{"compound": "sodium silver gold fluoride (Na2AgAuF4)", "space_group": "Pm, no. 6", "method": "PET-MAD-S 1.6 (machine-learned potential)", "elastic-constant Debye temperature TD [K]": 198.0}
{"compound": "chalcopyrite CdGeAs2", "space_group": "I-42d", "system": "+1.5% uniaxial strain along [110]", "method": "GAM", "E(ε) − E(0) [meV atom⁻¹]": 1.107, "uniaxial stress σ (positive in tension) [GPa]": 0.933}
{"compound": "Ni-Cu-Au-Sn compound Ni2CuAuSn8", "space_group": "I4/mmm, no. 139", "method": "GGA-PBEsol", "electronic DOS in a window of about ±0.4 eV centered on the Fermi energy [states/eV per atom]": 0.430, "shear modulus (VRH average) [GPa]": 13.85, "modulus of elasticity (Hill average) [GPa]": 39.41, "Γ-point frequency of the computational cell's topmost phonon branch [cm-1]": 169.3, "alloy formation enthalpy from the P4/mmm parent compounds NiCuSn4 and NiAuSn4 [meV atom⁻¹]": 3.328, "Hill-averaged Poisson ratio": 0.423}
{"compound": "manganese lead oxide (MnPbO3)", "space_group": "R-3, no. 148", "method": "PBEsol+DMFT", "maximum PM-phase persistent d-shell moment [Bohr magnetons]": 2.932, "maximum instantaneous local moment of a d shell [Bohr magnetons]": 3.130}
{"compound": "YZnAsO", "space_group": "R-3m, no. 166", "method": "GGA-PBEsol", "V/N [A^3/atom]": 17.0}
{"compound": "RhGeO4", "space_group": "Cmmm, no. 65", "system": "+1% uniaxial strain parallel to [010]", "method": "GGA-PBEsol", "V/N [A^3/atom]": 10.0}
{"compound": "LaPdZnSi2", "space_group": "I-4m2", "system": "on the lattice of LaPdZnGe2", "method": "OFR2", "calculated bandgap [eV]": 0.00}
{"compound": "ferroelectric LiTaO3", "method": "r²SCAN", "formation enthalpy [eV per atom]": -2.95, "lab value": "formation enthalpy -1416 kJ/mol (rhombohedral, powder, 298 K, oxide melt solution calorimetry with thermochemical cycle)"}